Simulation summary

Calculations on VCr (space group Pm-3m) with r²SCAN+rVV10 yield a mean atomic volume of 12 Å³ per atom. Calculations on K2TaRuO6 (space group Fm-3m) with TPSS yield a net magnetization of 0.2 μB/atom. Calculations on BaTiTa2O8 (space group C2/m) with MS0 (remark: doubtful: it includes the strain energy of another functional's geometry) yield a formation energy of -3.1 eV/atom. Calculations on Ba3SrCa2S6 (space group Cm) with PBEsol yield a total (electronic + ionic) dielectric constant of 14. With r²SCAN, we obtain for Na2HfZr3N6 (space group Cm) an average high-frequency dielectric constant of 7.174 and a static refractive index n(0) averaged over directions of 2.679. Calculations on chalcopyrite CdGeAs2 (+1.5% [110] uniaxial strain) with r²SCAN yield a unit-cell parameter a of 6.025 Å, a c of 11.20 Å, a theoretical density of 5.472 g/cc, a mean NN distance of 2.496 Å, a min. As–1NN distance of 2.445 Å and a longest As bond length in the first coordination shell of 2.664 Å. Experimentally, unstrained CdGeAs2 (chalcopyrite, I-42d) has a = 5.942 Å (X-ray diffraction) and a density of 5.6 g/cm³ (298 K, crystalline). With PBEsol, we obtain for LiZnP (space group F-43m) (-2% biaxial strain parallel to (111)) (remark: without LO-TO splitting) a top zone-centre optical mode of 402 cm^-1. Experimentally, unstrained LiZnP (F-43m) has a highest zone-centre phonon of 363 cm⁻¹ (Raman scattering). Calculations on Ca4PI5 (space group C2/m) with PBEsol yield a compression modulus of 21 GPa. With mBEEF, we obtain for Mg8In (space group I4/mmm) a mean atomic volume of 22 Å³ per atom. With r²SCAN, we obtain for Ni3TeO6-type ScSbMn2O6 (remark: not the ground state) a formation energy of -2.3 eV/atom. With PET-OMAD-S (machine-learned potential), we obtain for NbAl (space group P63/mmc) an isotropic shear modulus μ (Hill approximation) of 47.14 GPa, a Hill-averaged Young's modulus of 127.0 GPa, a single-crystal elastic constant C11 of 179.2 GPa, a single-crystal elastic constant C12 of 143.8 GPa, a single-crystal elastic constant C13 of 77.71 GPa and a single-crystal elastic constant C33 of 288.3 GPa. Calculations on cubic perovskite CaSnO3 with PET-MAD-S 1.6 (machine-learned potential) yield a lowest zone-centre optic mode frequency (negative when imaginary) of -129.5 cm^-1.